{"compound": "RbSc(CO3)2", "space_group": "R-3m", "method": "r2SCAN+rVV10", "cell volume per atom [Å³/atom]": 13}
{"compound": "Ac1 Mg4 P3 Te1", "space_group": "No. 156", "method": "r2SCANh", "calculated bandgap [eV]": 1.6}
{"compound": "lithium chromium selenide (LiCr₅Se₈)", "space_group": "No. 160", "method": "DFT (r2SCAN)", "magnetization M [μ_B/atom]": 1.1}
{"compound": "Al3 P1 Se3", "space_group": "No. 7", "system": "start: r²SCAN", "method": "GW (G0W0 from r2SCAN)", "calculated bandgap [eV]": 2.9}
{"compound": "lithium cobalt fluoride (Li₇Co₂F₁₁)", "space_group": "No. 2", "method": "r2SCAN+rVV10", "calculated bandgap [eV]": 1.7}
{"compound": "KZn4P3", "space_group": "P4/mmm", "method": "r2SCAN+rVV10", "formation energy from the elements [eV atom⁻¹]": -0.4}
{"compound": "Eu(OH)2", "space_group": "P-3m1", "method": "r2SCAN+rVV10", "remark": "the magnetic order is undecided", "magnetization M [μ_B/atom]": 1.4}
{"compound": "potassium lutetium telluride (KLuTe₂)", "space_group": "No. 164", "method": "hybrid DFT (HSE06)", "calculated smallest direct gap [eV]": 2.69, "ρ [g cm⁻³]": 5.55, "decomposition energy (negative if stable) [meV/atom]": 15}
{"compound": "Ge1 I3 Rb1", "space_group": "No. 33", "method": "hybrid DFT (HSE06)", "calculated bandgap [eV]": 2.0}
{"compound": "aluminum chromium oxide (Al₃CrO₆)", "space_group": "No. 146", "method": "r2SCAN+U, quasi-harmonic to first order", "average linear thermal expansion coefficient at 300 K (r2SCAN+U) [×10⁻⁶ K⁻¹]": 5.4, "average linear CTE (300–1000 K, r2SCAN+U) [×10⁻⁶ K⁻¹]": 7.4, "mean Grüneisen coefficient at 300 K using Hubbard-corrected r2SCAN": 1.28}
{"compound": "lithium lanthanum germanide (Li₅LaGe₂)", "space_group": "No. 166", "method": "r2SCAN+rVV10", "formation energy from the elements [eV atom⁻¹]": -0.5}
{"compound": "titanium copper silicide (TiCuSi)", "space_group": "No. 62", "method": "DFT (PBE)", "ρ [g cm⁻³]": 5.57, "decomposition energy (negative if stable) [meV/atom]": -34, "cohesive energy of the solid [eV atom⁻¹]": 5.00, "density of states at the Fermi energy [per eV per atom]": 0.64}
{"compound": "titanium manganese tin antimonide (TiMnSnSb)", "space_group": "No. 156", "method": "r2SCAN+rVV10", "maximum magnetic moment on an individual atom [Bohr magnetons]": 3.72, "saturation magnetization [T]": 0.53, "absolute spin polarisation at the Fermi level [%]": 36, "energy gain of the FM state over the most stable alternative spin configuration [meV per magnetic atom]": 49}
{"compound": "lithium silver chromium oxide (LiAgCr₂O₄)", "space_group": "No. 164", "method": "r2SCAN+U", "cell volume per atom [Å³/atom]": 10}
{"compound": "lithium copper arsenide (Li₂CuAs)", "space_group": "No. 194", "method": "hybrid DFT (HSE06)", "magnetization M [μ_B/atom]": 0.0}
{"compound": "titanium molybdenum antimonide (Ti₅MoSb₂)", "space_group": "No. 140", "method": "DFT (r2SCAN)", "formation energy from the elements [eV atom⁻¹]": -0.4}
{"compound": "BaSe·2H₂O", "space_group": "No. 99", "method": "r2SCAN+rVV10", "magnetization M [μ_B/atom]": 0.0}
{"compound": "Sb2 Si1 V5", "space_group": "No. 140", "method": "DFT (r2SCAN)", "formation energy from the elements [eV atom⁻¹]": -0.3}
{"compound": "BaGaSi", "space_group": "P-6m2", "method": "DFT (r2SCAN)", "magnetization M [μ_B/atom]": 0.0}
{"compound": "rubidium lutetium chloride (Rb₃LuCl₆)", "space_group": "No. 167", "method": "DFT (PBE)", "cell volume per atom [Å³/atom]": 36}
{"compound": "cesium barium lutetium chloride (CsBaLuCl₆)", "space_group": "No. 149", "method": "DFT (PBE)", "ρ [g cm⁻³]": 2.97, "decomposition energy (negative if stable) [meV/atom]": 21, "cohesive energy of the solid [eV atom⁻¹]": 4.07}
{"compound": "uranium platinum silicide (U₃Pt₂Si₄)", "space_group": "No. 189", "system": "no spin", "method": "DFT (r2SCAN)", "formation energy from the elements [eV atom⁻¹]": -0.6}
{"compound": "RbFeMo2O8", "space_group": "P-3m1", "experiment": "RbFeMo2O8 (P-3): ordered moment = 3.9 μB (for Fe, 2 K, neutron diffraction)", "method": "hybrid DFT (HSE06)", "maximum magnetic moment on an individual atom [Bohr magnetons]": 4.09, "saturation magnetization [T]": 0.00}
{"compound": "monoclinic VO₂", "space_group": "No. 14", "experiment": "band gap = 0.6 eV", "method": "r2SCAN+U", "calculated bandgap [eV]": 0.9}
{"compound": "Cs2TlBiSb2", "space_group": "Pmn21", "method": "r2SCAN+rVV10", "ρ [g cm⁻³]": 6.41, "decomposition energy (negative if stable) [meV/atom]": -18, "cohesive energy of the solid [eV atom⁻¹]": 2.45}
{"compound": "PaPS", "space_group": "I4/mmm", "method": "r2SCAN+rVV10", "bulk modulus [GPa]": 121}
{"compound": "ScCuSn intermetallic", "space_group": "No. 186", "method": "DFT (PBE)", "rigidity modulus [GPa]": 55, "elastic modulus [GPa]": 136}
{"compound": "Li4IrO5", "space_group": "I4/m", "method": "DFT (PBE)", "ρ [g cm⁻³]": 5.25, "decomposition energy (negative if stable) [meV/atom]": -92, "cohesive energy of the solid [eV atom⁻¹]": 4.43}
{"compound": "AlPS4", "space_group": "P-42c", "method": "r2SCAN+rVV10", "ρ [g cm⁻³]": 2.14, "decomposition energy (negative if stable) [meV/atom]": -16, "cohesive energy of the solid [eV atom⁻¹]": 3.95}
{"compound": "TlCrS2", "space_group": "R-3m", "experiment": "TlCrS2 (R3m): volume = 19.80 Å³/atom (diffraction)", "method": "hybrid DFT (HSE06)", "cell volume per atom [Å³/atom]": 21}
{"compound": "Bi1 Mn1 O5 P1", "space_group": "No. 14", "method": "r2SCAN+U", "calculated smallest direct gap [eV]": 3.24}
{"compound": "lanthanum platinum iodide (LaPtI)", "space_group": "No. 62", "method": "DFT (PBE)", "calculated bandgap [eV]": 1.2}